* AlPdMg4 (space group No. 97): MS-B86bl average volume per atom 20.0 Å³/atom
* AuAgCoY8 (space group No. 8): MS-B86bl average volume per atom 26.9 Å³/atom
* LuSeO3Cl (space group Pnma): GGA-PBEsol average volume per atom 17.4 Å³/atom
* NiCoFe2 (space group No. 47): MACE-MPA-0 (machine-learned potential) average volume per atom 11.5 Å³/atom
* PbLa5SiO12 (space group No. 5): HSE06 average volume per atom 15.3 Å³/atom
* CdAg2SiS2Se2 (space group No. 1): GGA-PBEsol average volume per atom 23.1 Å³/atom
* Ti2RuNi2Al5 (space group P4/mmm): SevenNet-0 (machine-learned potential) average volume per atom 14.1 Å³/atom
* Sn3GeS4Se4 (space group No. 16): r2SCAN+D3(BJ) average volume per atom 30.3 Å³/atom
* GaAuCa (space group No. 12): PET-MAD-S 1.6 (machine-learned potential) average volume per atom 21.5 Å³/atom; vs experiment: GaAuCa (Pnma): volume = 21.31 Å³/atom (diffraction)
* IrRu3Hf4 (space group No. 139): GGA-PBEsol average volume per atom 16.6 Å³/atom
* Ga4La9 (space group No. 87): GGA-PBEsol average volume per atom 28.9 Å³/atom
* Nb2Ir6AlSi3 (space group I4mm): GAM average volume per atom 13.9 Å³/atom
* OsSnBaO6 (space group No. 5): r²SCAN average volume per atom 15.8 Å³/atom
* Y2HfIrSi2 (space group P-4m2): r²SCAN average volume per atom 20.1 Å³/atom
* Yb6O6SeS2 (space group No. 162): r²SCAN average volume per atom 15.6 Å³/atom
* VBa2O4 (space group No. 139): LDA average volume per atom 14.1 Å³/atom